Calculations on TaO [R-3m] (at 4 GPa) with DFT (r2SCAN) yield a volume of 10.8 Å³ per atom. Experiment gives TaO (Fm-3m) at ambient pressure a volume of 10.81 Å³/atom (diffraction).
Calculations on Al$_{4}$AsSb$_{3}$ [Pmm2] with TPSS (remark: doubtful) yield a hole mass (harmonic mean over directions) of 0.205 m_e.
With PET-MAD-S 1.6 (machine-learned potential), we obtain for Al5Bi3Se3 [Pmm2] a shear modulus (Hill average) of 18.96 GPa, a Young's modulus (Hill average) of 47.67 GPa, a Poisson's ratio (Hill average) of 0.257, a longitudinal speed of sound in a polycrystal of 3.405 km/s, a transverse speed of sound in a polycrystal of 1.948 km/s and an elastic Debye temperature of 207.0 K.
With hybrid DFT (HSE06), we obtain for Ta$_{2}$WPtSe$_{8}$ [P3m1] (remark: doubtful: it includes the strain energy of another functional's geometry) a formation energy of -0.59 eV per atom.
With r²SCAN+rVV10, we obtain for PbC$_{2}$O$_{4}$ (lead oxalate) [C2/c] a calculated band gap of 3.20 eV.
With AM05, we obtain for Y$_{2}$BiO$_{2}$ [I4/mmm] a density of states within about 0.2 eV of the Fermi level of 0.119 states/eV per atom.
Calculations on Cs$_{2}$AgCl$_{7}$ [I4/mmm] (uniaxial [001] strain of +2.4%, laterally clamped) with DFT (r2SCAN) yield a lowest optical phonon at the zone centre (negative if imaginary) of 35.39 cm⁻¹.
With DFT (r2SCAN), we obtain for Ca$_{5}$S$_{4}$Se [C2/m] a volume of 23.7 Å³ per atom.
With MACE-MPA-0 (machine-learned potential), we obtain for VSe (vanadium monoselenide) [P6$_{3}$/mmc] (under uniaxial strain of +1% in the [0001] direction) (remark: not the ground state) a lowest optical phonon at the zone centre (negative if imaginary) of 158.4 cm⁻¹.
Calculations on Ta2InAl [I-4m2] with WC yield a volume of 17.9 Å³ per atom.
Calculations on CaHgAsCl [R-3m] with HSE06+D3(BJ) yield a volume of 23.9 Å³ per atom.
Calculations on TiO$_{2}$ (titanium dioxide) [C2/m] with hybrid DFT (HSE06) yield a calculated band gap of 3.98 eV. When TiO2 (TiO2(B)) is measured, the band gap is 3.0 eV (n-type).
With DFT-PBEsol, we obtain for Sc$_{2}$SeS$_{2}$ [Fdd2] (remark: doubtful) an electron effective mass of 0.39 electron masses.
With DFT (LDA), we obtain for MgPd$_{2}$Zn [P4/mmm] a calculated band gap of 0.00 eV.
With revTPSS, we obtain for TaSe$_{2}$ (tantalum diselenide) [R-3m] (ε$_{biax}$ = +3% in the (0001) plane, all other strains zero) a density of states within about 0.2 eV of the Fermi level of 0.635 states/eV per atom and a mean Fermi velocity of 4.364 10⁵ m/s.
Calculations on hexagonal lanthana [P-3m1] (+1.2% shear deformation between [0001] and [11-20]) with GW (G0W0 from r²SCAN) yield a calculated smallest direct gap of 5.843 eV. Experimentally, La2O3 (C-form, Ia-3) has an optical gap of 5.6 eV (film, onset of strong absorption, UV absorption edge).